First-principles data

AlB2 (space group P6/mmm) by HSE12s → theoretical bandgap energy 0.00 eV
LiNbPtZn (space group #216) by LDA → frequency of the lowest Γ-point optical mode (negative values denote imaginary frequencies) 179.9 cm-1
AgAu2In (space group Cmc21) by HSE06 → mean atomic volume 18.8 Å³/atom
ordered Cu$_3$Si$_{0.5}$Ge$_{0.5}$ (space group #25) by r2SCAN → longest Si–neighbour distance in the first coordination sphere 2.631 Å
AlB2-type chromium diboride (space group #191) by PBEsol → electronic density of states near the Fermi level (within about 0.2 eV) 0.861 states/eV per atom, Fermi-surface average of v$_F$ 2.632 10⁵ m/s, DOS spin polarization near E$_F$ 58.00 %, maximum local spin moment 0.645 Bohr magnetons; vs lab value: ordered moment 0.5 μB (for Cr, in a cycloidal order, by neutron scattering, on a very thin sample)
ordered W$_{2.5}$Mo$_{0.5}$Ni (space group #115) by PET-OMat-S (machine-learned potential) → mean atomic volume 14.9 Å³/atom
Ni$_7$Ag (space group #42) by EAM (force field) (remark: without LO-TO splitting) → maximum zone-center phonon frequency (no LO-TO splitting) 306 cm-1
Cr$_4$Al$_2$SiC (space group #187), at p = 6 GPa by r2SCAN → theoretical bandgap energy 0.00 eV
ScHfGa4 (space group F-43m) by PBEsol → formation energy per atom -0.48 eV per atom
Mn3Co4Ge (space group Fmmm) by BEEF-vdW → net magnetization 1.62 μ_B/atom
CdTe (space group Pnma) by B3PW91 → theoretical bandgap energy 2.00 eV; vs lab value: CdTe (phase not stated): band gap 1.5 eV (unstressed)
Lu$_2$CuO$_4$ (space group #139) by PBEsol → formation energy per atom -2.72 eV per atom
TaRuCoCu (space group Pmmm) by HSE06 → net magnetization 0.34 μ_B/atom
LiSb$_3$O$_8$ (space group #14) by PBEsol → formation energy per atom -1.52 eV per atom
Ce$_2$Pt$_4$ZnSn$_3$ (space group #115) by LDA → electronic density of states near the Fermi level (within about 0.2 eV) 2.538 states/eV per atom, DOS spin polarization near E$_F$ 69.34 %, maximum local spin moment 0.724 Bohr magnetons
Ga2Al4N3P3 (space group Cm) by PET-OMAD-S (machine-learned potential) → formation energy per atom -0.65 eV per atom